Simulation summary

* gallium chromium selenide GaCrSe<sub>3</sub> (Pnma, No. 62): r2SCAN meta-GGA mean atomic volume 24.1 Å³ per atom; vs experiment: volume 23.41 Å³/atom (diffraction)
* PdSiSe<sub>3</sub> (C2/m, No. 12): r2SCAN+rVV10 mean atomic volume 23.9 Å³ per atom
* NdN (Fm-3m): r2SCAN meta-GGA mean atomic volume 17.1 Å³ per atom; vs experiment: volume 16.90 Å³/atom (diffraction)
* Sr<sub>2</sub>BN<sub>2</sub>Cl (Pnma, No. 62): r2SCAN meta-GGA mean atomic volume 19.9 Å³ per atom; vs experiment: volume 19.73 Å³/atom (diffraction)
* rucklidgeite (Bi<sub>2</sub>PbTe<sub>4</sub>): r2SCAN+rVV10 mean atomic volume 34.6 Å³ per atom
* Sn2O(CN2) (Pccn): r2SCAN meta-GGA mean atomic volume 17.1 Å³ per atom
* Sr2VWO6 (C2/m): r2SCAN+U mean atomic volume 12.3 Å³ per atom
* Tl3PO4 (P63): r2SCAN meta-GGA mean atomic volume 20.0 Å³ per atom
* europium iridium phosphide EuIr<sub>2</sub>P<sub>2</sub> (P3<sub>2</sub>21, No. 154): r2SCAN meta-GGA mean atomic volume 18.2 Å³ per atom
* Ni<sub>2</sub>La<sub>3</sub>B<sub>2</sub>N<sub>3</sub> (I4/mmm, No. 139): r2SCAN meta-GGA mean atomic volume 14.1 Å³ per atom; vs experiment: volume 14.30 Å³/atom (diffraction)
* molybdenum oxide MoO<sub>3</sub> (Pc, No. 7): r2SCAN+rVV10 mean atomic volume 12.6 Å³ per atom; vs experiment: MoO3 (Pnma): volume 12.69 Å³/atom (diffraction)
* cerium hafnium oxide CeHf<sub>3</sub>O<sub>8</sub> (P1, No. 1): r2SCAN meta-GGA mean atomic volume 11.8 Å³ per atom
* Yb2Ni3B6 (Cmmm): r2SCAN meta-GGA mean atomic volume 10.2 Å³ per atom; vs experiment: volume 10.27 Å³/atom (diffraction)
* AgYBaSe<sub>2</sub>S (Cmcm, No. 63): r2SCAN+rVV10 mean atomic volume 25.6 Å³ per atom
* Hg<sub>3</sub>SeS<sub>2</sub> (Cmc2<sub>1</sub>, No. 36): r2SCAN+rVV10 mean atomic volume 26.7 Å³ per atom
* LaZn3P3 (P63/mmc): r2SCAN meta-GGA mean atomic volume 20.5 Å³ per atom
* ordered Mg<sub>0.2</sub>Hg<sub>0.4</sub>Cd<sub>0.4</sub>Te (I-4m2, No. 119): r2SCAN+rVV10 mean atomic volume 34.4 Å³ per atom
* MgHo<sub>2</sub>Se<sub>4</sub> spinel: r2SCAN+rVV10 mean atomic volume 27.3 Å³ per atom
* olivine-type MgLiAsO<sub>4</sub>: r2SCAN meta-GGA mean atomic volume 10.8 Å³ per atom
* strontium tantalum nitride SrTa<sub>2</sub>N<sub>4</sub> (Cmcm, No. 63): r2SCAN meta-GGA mean atomic volume 12.5 Å³ per atom
* Al<sub>3</sub>BC<sub>3</sub> (P6<sub>3</sub>cm, No. 185): r2SCAN meta-GGA mean atomic volume 11.4 Å³ per atom
* cesium silver uranium selenide CsAgUSe<sub>3</sub> (Cmcm, No. 63): r2SCAN+rVV10 mean atomic volume 30.1 Å³ per atom; vs experiment: volume 29.85 Å³/atom (153 K, diffraction)
* vanadium nitride V<sub>3</sub>N<sub>2</sub> (R-3c, No. 167): r2SCAN meta-GGA mean atomic volume 9.7 Å³ per atom
* calcium aluminum oxide Ca<sub>12</sub>Al<sub>14</sub>O<sub>33</sub> (I-4, No. 82): r2SCAN meta-GGA mean atomic volume 14.5 Å³ per atom